DFT (PBEsol) run on C [Fd-3m], at 6 GPa finished: VRH Poisson's ratio = 0.087, speed of sound (longitudinal, polycrystalline) = 18.20 km s⁻¹, transverse elastic wave velocity in the polycrystal = 12.24 km s⁻¹, elastic Debye temperature θ_D = 2247 K [experimental value: C (Fd-3m) at ambient pressure: transverse speed of sound 12.35 km/s (295 K, Voigt-Reuss-Hill average of measured elastic constants); C (diamond, Fd-3m) at ambient pressure: Poisson's ratio 0.07 (298 K), longitudinal speed of sound 18 km/s (293 K), Debye temperature 1850 K (CVD diamond)]
TASK run on 2H-LiNbS₂, at 6 GPa finished: electron band mass = 0.53 m₀
DFT (PBE) run on rock-salt HfN [No. 225] (remark: without LO-TO splitting) finished: top zone-centre optical mode = 487 cm⁻¹
r2SCAN meta-GGA run on N3 Na1 [No. 166] finished: computed energy gap = 4.4 eV
DFT (PBE) run on 2H-Si finished: B_0 = 89 GPa [experimental value: Si (Fd-3m): bulk modulus 99 GPa (experimental reference value)]
r2SCAN meta-GGA run on Mo1 Ru1 Ti2 [No. 123] finished: lowest optical-branch frequency at the BZ center (negative for an imaginary mode) = 147.7 cm⁻¹
DFT (PBEsol) run on Au1 Hf2 [No. 139] finished: basal-plane resistivity scaling figure of merit (ρ_0λ) = 19.03 10⁻¹⁶ Ω m², ρλ along the c-axis = 21.65 10⁻¹⁶ Ω m²
DFT (PBEsol) run on fluorite-type PtAl₂, +3% (110) biaxial strain finished: mean atomic volume = 17 Å³ per atom [experimental value: unstrained PtAl2 (Fm-3m): volume 17.20 Å³/atom (diffraction)]